Simulation summary

scheelite-type O₄VY | AM05 | calculated Eg^dir: 2.893 eV [expt.: O4VY (I41/amd): band gap = 3.8 eV]
InO₄Ta in Cmcm, No. 63, -2.4% biaxial strain in the (001) plane, other dimensions held | M06-SX | calculated Eg^dir: 5.604 eV
Rb2FeF5 in P4/mmm, +3% uniaxial strain along [001], other dimensions held | HSE06 | total magnetic moment per atom: 0.00 μB/atom
N₃ScW in R3c, No. 161 | PBEsol | wavenumber of the lowest-lying optical phonon at the Brillouin zone centre (negative if imaginary): 165.5 cm^-1 | direction-averaged optical dielectric constant: 14.08 | mean long-wavelength refractive index: 3.752
GeIr₂SiZr in I4mm, No. 107, on the lattice of ZrNi2SiGe | r2SCAN | calculated energy band gap: 0.00 eV
tetragonal perovskite O₃SnSr, at 3 GPa | rigid-ion Morse (force field) | atomic volume: 13.1 A^3/atom [expt.: O3SnSr (Pnma) at ambient pressure: volume = 13.13 Å³/atom (diffraction)]
NiRu₂W in P4/mmm, No. 123 | r2SCAN | Debye temperature ΘD from the average sound velocity: 474.6 K
AsB₃P₂ in Pmm2, No. 25, at 16 GPa | HSE06 | calculated energy band gap: 1.80 eV
C₂CoO₆Pb in R3̄m, No. 166 | optB88-vdW | total magnetic moment per atom: 0.30 μB/atom
ordered BeCl₁.₅I₀.₅ in Cm, No. 8 | MACE-MPA-0+D3(BJ) (machine-learned potential) | wavenumber of the lowest-lying optical phonon at the Brillouin zone centre (negative if imaginary): 51.63 cm^-1
Au₆CdPb in Pmm2, No. 25 | PBEsol | wavenumber of the lowest-lying optical phonon at the Brillouin zone centre (negative if imaginary): 26.04 cm^-1
ordered Ga₀.₆Al₀.₄P₀.₈As₀.₂ in R3m, No. 160, +1% biaxial strain in the (0001) plane | TPSS | electron band mass: 0.36 mₑ
Al₄GaSiY₂ in Amm2, No. 38, -0.75% biaxial strain in the (001) plane | HSE06 | calculated energy band gap: 0.00 eV
Ru₂Y₃Zn₄ in C2/m, No. 12 | r2SCAN | bulk modulus K: 75 GPa
Cr₃Ge₂V₃ in R32, No. 155, -1.6% biaxial strain in the (0001) plane | PET-OMat-S (machine-learned potential) | E_strain: 8.062 meV per atom | average in-plane normal stress (+ tensile, − compressive): -6.577 GPa
C₂₂H₁₈O₂ in P1̄, No. 2, at 1 GPa | PBEsol+D3(BJ) (remark: doubtful) | hole conductivity effective mass (directional harmonic mean): 3.618 mₑ
PuSi in F4̄3m, No. 216 | LDA (remark: not the ground state) | total magnetic moment per atom: 2.47 μB/atom [expt.: PuSi (Pnma): saturation moment per atom = 0.165 μB (saturation magnetisation)]
Mn₈Sn in I4/mmm, No. 139 | optB86b-vdW | calculated energy band gap: 0.00 eV
Ti3Ru2NiGa2Al in Amm2 | SevenNet-0 (machine-learned potential) | shear modulus (VRH average): 29.65 GPa | Hill-averaged Young's modulus: 83.49 GPa | Voigt-Reuss-Hill Poisson ratio ν_VRH: 0.408 | longitudinal wave speed cL in a polycrystal: 5.181 km/s | isotropic aggregate VS: 2.042 km/s | Debye temperature ΘD from the average sound velocity: 280.5 K
Br₄Ge in C2/c, No. 15, at 8 GPa | HSE06+D3 | calculated energy band gap: 3.66 eV
Zr6NiGa2 in P-62m | PBEsol | D(E) averaged from about 0.2 eV below to about 0.2 eV above EF: 1.129 states/eV per atom
W3S2Se4 in P3m1, +1.5% uniaxial strain along [11-20], other dimensions held | r2SCAN+D3(BJ) | calculated Eg^dir: 0.751 eV
moganite (O₂Si), -1.6% biaxial strain in the (010) plane | BKS (force field) | atomic volume: 11.8 A^3/atom [expt.: unstrained O2Si (C2/c): volume = 12.67 Å³/atom (298 K, diffraction)]
ZrTeSe in P-3m1 | HSE06 | calculated energy band gap: 0.00 eV
C₄Hf₂TaW in C2/m, No. 12 | r2SCAN | formation energy: -0.78 eV per atom
F₆GaSc in R3̄, No. 148 | PBEsol | static dielectric constant: 7.2
FIPb, 2D slab, +2% uniaxial strain in its plane, at right angles to a shortest lattice vector | LDA | calculated energy band gap: 2.09 eV
ordered PbGe₀.₄Sn₀.₆ in Imm2, No. 44 | PET-MAD-S 1.6 (machine-learned potential) | wavenumber of the lowest-lying optical phonon at the Brillouin zone centre (negative if imaginary): 10.76 cm^-1
MgCdNi4Ga2 in Cmmm | vdW-DF2 (remark: without LO-TO splitting) | top zone-centre optical mode: 283 cm^-1
Ni4Rh5Zn in P4/mmm | r2SCAN | atomic volume: 12.5 A^3/atom
CuAgIrBr6 in R3, -2.4% biaxial strain in the (0001) plane | rVV10 | atomic volume: 25.1 A^3/atom
K₃Se₃TaTe in Cmc2₁, No. 36 | LDA (remark: doubtful: it includes the strain energy of another functional's geometry) | formation energy: -1.05 eV per atom